{"compound": "BaTe", "system": "(110) film, about 10 Å thick, with Pb for the outermost Ba", "method": "PW91", "computed E_g^dir [eV]": 0.953}
{"compound": "monoclinic ZnP2(001) surface", "system": "d_slab = 11.2 Å", "observed": "bulk ZnP2 (black modification (type 2), P21/c): band gap 1.6 eV (single crystal, 2 K, from D exciton series, E perpendicular to c)", "method": "DFT-LDA", "computed E_g^dir [eV]": 0.325}
{"compound": "B1 AlN(001) surface", "system": "d_slab = 4.0 Å", "observed": "AlN (F-43m): smallest direct gap 5.93 eV (film, spectroscopic ellipsometry)", "method": "DFT (PBE)", "computed E_g^dir [eV]": 2.963}
{"compound": "w-InN(10-10) surface", "system": "d_slab = 12.2 Å", "observed": "bulk InN (P63mc): band gap 0.7 eV (photoluminescence)", "method": "DFT-LDA", "computed E_g^dir [eV]": 0.200}